Computed values

Measurements on unstrained Cu2MnSn (Fm-3m) find a saturation moment per atom of 1.02 μB (printed as average moment per Mn atom). DFT-r2SCAN predicts that orthorhombic Cu2MnSn in Cmcm, orthorhombic ((100)-plane biaxial strain: -2.25%) has a net spin moment of 0.98 μB/atom.

In the lab, unstrained PtO (P42/mmc) shows a highest zone-centre phonon of 657 cm⁻¹ (B1g, highest of Raman-active modes only, Raman scattering). DFT-PBEsol predicts that tetragonal PtO (using the PdO cell parameters) (remark: doubtful: two programs disagree under PBEsol; without LO-TO splitting) has a highest-frequency Γ mode without LO–TO splitting of 627 1/cm.

DFT-PBEsol predicts that tetragonal YGaN2 in P4/mmm, tetragonal has a D_calc of 6.232 g/cm3, a mean nearest-neighbour distance of 2.305 Å, a lattice constant a of 3.285 Å, a unit-cell parameter c of 4.610 Å and an average distance from the Ga site to its 6 nearest neighbors of 2.317 Å.

GFN1-xTB (tight binding) predicts that orthorhombic GeSi5C2 in Pmm2, orthorhombic ((001)-plane biaxial strain: +1%) has a calculated energy band gap of 0.43 eV.

DFT-PBE predicts that hexagonal MgBi2 in P6/mmm, hexagonal (remark: doubtful: the cell is unstable against strain in DFT) has a second-order elastic constant C11 of 45.93 GPa, a second-order elastic constant C12 of 64.77 GPa, a second-order elastic constant C13 of 15.58 GPa, a second-order elastic constant C33 of 109.0 GPa and a second-order elastic constant C44 of -0.97 GPa.

Measurements on CoPd3 (alloy, Fm-3m) at ambient pressure find a saturation moment per atom of 0.85 μB (magnetic induction). DFT-r2SCAN predicts that CoPd3 in Pm-3m (at 4 GPa) has a net spin moment of 0.83 μB/atom.

DFT-PBE predicts that trigonal Ti4V2CN in P-3m1, trigonal has an average volume per atom of 13.2 Å³ per atom.

PBE+D3(BJ) gives trigonal ReVS2Se2 in P3m1, trigonal (under 1.5 GPa) an average volume per atom of 17.0 Å³ per atom.

optB88-vdW predicts that monoclinic W4Se3Te5 in Pm, monoclinic ((001)-plane biaxial strain: +0.5%) has a density of electronic states g(E) within roughly 0.4 eV on either side of the Fermi level of 0.265 states/eV per atom, a strain energy of 0.739 meV per atom and an average in-plane stress (tensile positive) of 0.863 GPa.

PET-MAD-S 1.6 (machine-learned potential) gives monoclinic Ge7S2Se5 in C2/m, monoclinic a ΔH_f of -0.14 eV per atom.

PBE0 predicts that trigonal ScGe2SbTe5 in P3m1, trigonal has a calculated smallest valence-to-conduction band gap at the same k-point of 1.258 eV.

PET-OMat-S (machine-learned potential) predicts that NiPb2 in Pnnm (remark: without LO-TO splitting) has a highest-frequency Γ mode without LO–TO splitting of 207 1/cm.

DFT-PBE gives hexagonal In2Bi in P6/mmm, hexagonal an average volume per atom of 29.9 Å³ per atom.

DFT-PBEsol gives rhombohedral Hg4ZnSe5 in R3m, rhombohedral ((0001)-plane biaxial strain: +0.5%) an average volume per atom of 27.8 Å³ per atom.

DFT-PBEsol predicts that SrTi2HfO6 in Imm2 has an average volume per atom of 11.6 Å³ per atom.

DFT-PBE predicts that trigonal TaSiC2 in P3m1, trigonal (remark: doubtful: it includes the strain energy of another functional's geometry) has a ΔH_f of -0.03 eV per atom.